First-principles data

[r2SCAN] Zn2BeO3 [Imm2]: ρ_calc = 5.23 g/cm3, energy above the convex hull of competing phases = 63 meV atom⁻¹, cohesive energy per atom = 4.54 eV atom⁻¹
[r2SCAN+U] Ba5Y8Mn4O21 [I4/m]: total magnetic moment per atom = 0.00 Bohr magnetons per atom
[r2SCAN+rVV10] Al2BiAs [#115]: maximum directional lattice thermal conductivity at room temperature from the Boltzmann transport equation with r2SCAN = 29.90 W/(m·K)
[r2SCAN] Zn3Al2S6 [#8]: ρ_calc = 3.23 g/cm3, energy above the convex hull of competing phases = 25 meV atom⁻¹, cohesive energy per atom = 3.76 eV atom⁻¹
[r2SCAN+rVV10] Ag2BeSiS4 [#82]: lowest optical phonon frequency ω_opt(Γ) = 36 cm-1, ω_max(Γ) with LO–TO splitting = 577 cm-1, maximum eigenvalue of the total (electronic + ionic) static dielectric tensor = 8.46
[r2SCAN+rVV10] irarsite (IrAsS) [#198], (2 1 0) surface: surface energy σ = 2.13 J/m²
[Eliashberg theory (on r2SCAN's linear response, with PBEsol's spin-orbit correction)] Hf2GaSb3 [#115]: linear specific heat coefficient γ_el (r2SCAN, incl. any SOC correction) = 7.87 mJ/(mol K²), anisotropic Migdal–Eliashberg critical temperature T_c (r²SCAN, SOC-corrected where applicable) = 1.1 K, λ = 0.496, r2SCAN superconducting transition temperature from isotropic Eliashberg theory including any spin-orbit correction = 1.0 K, clean-limit London penetration depth (r2SCAN, with any spin-orbit correction) = 62 nm, clean-limit coherence length (r2SCAN, with any SOC correction) = 543 nm
[r2SCAN] Ti5CuGa3 [#193] (remark: the magnetic order is undecided): maximum local magnetic moment = 0.52 Bohr magnetons, spontaneous magnetization = 0.00 T, unsigned degree of spin polarisation at E_F = 0.00 %, E(lowest non-FM order) − E(FM) = -2 meV per magnetic atom
[r2SCAN] Sc2V4O9 [#165]: bulk modulus B = 204 GPa
[r2SCAN] TiTa3N4 [#221]: rigidity modulus = 153 GPa, Young's modulus of elasticity = 399 GPa
[r2SCAN] Y2Ir2Si [C2/m]: E_f = -0.96 eV atom⁻¹
[r2SCAN] TaCr2 [#194]: atomic volume = 13.7 Å^3/atom [expt.: volume = 14.11 Å³/atom (diffraction)]
[r2SCAN] Sc3ZnO [#221], (1 1 1) surface: work function φ = 4.14 eV
[r2SCAN] Li2AgGa2 [#166], (0001) surface: surface energy σ = 0.56 J/m²
[r2SCAN] Be2InSbN4 [#31]: E_f = -0.39 eV atom⁻¹
[PBEsol] NdCd6 [#123]: minimum eigenvalue of the electron-phonon resistivity tensor ρ_e-ph at room temperature = 45.20 micro-ohm cm, ratio of the resistivity along the least conductive direction to that along the most conductive = 1.12, resistivity due to phonon scattering at 77 K, calculated with Ziman's formula = 11.47 micro-ohm cm, phonon-limited (1/ρ)(dρ/dT) at room temperature = 0.338 % per K, Drude relaxation time at room temperature = 4.4 fs, ħω_p (PBEsol) = 4.77 eV
[r2SCAN+U] Li3NiFe4O8 [#1]: atomic volume = 9.1 Å^3/atom
[HSE06] MgMnGa4Se8 [#81]: highest Γ-point phonon frequency without LO–TO splitting (HSE06) = 298 cm-1, maximum IR mode intensity calculated with HSE06 = 699 km/mol per formula unit, volume-normalised total infrared band strength at the HSE06 level = 8.42 km/mol per Å³, fraction of the total IR intensity in the strongest line (HSE06) = 23 %, frequency ω of the mode with the highest IR intensity at the HSE06 level = 236 cm-1
[DD-r2SCANH with spin-orbit coupling] ordered CdSnAs0.5P1.5 [#5]: calculated band gap = 0.93 eV
[linear response in PBEsol] BiSc2O2 [#139]: λ = 0.54
[r2SCAN] Li3BiS3 [#148]: low-frequency dielectric constant = 21.1
[r2SCAN+rVV10] PaAs2 [P4/nmm]: bulk modulus B = 119 GPa
[r2SCAN+rVV10] Na3VOS3 [#62]: E_f = -1.57 eV atom⁻¹
[r2SCAN] Bi6SeO12 [#148], (11-20) surface: surface energy σ = 0.27 J/m²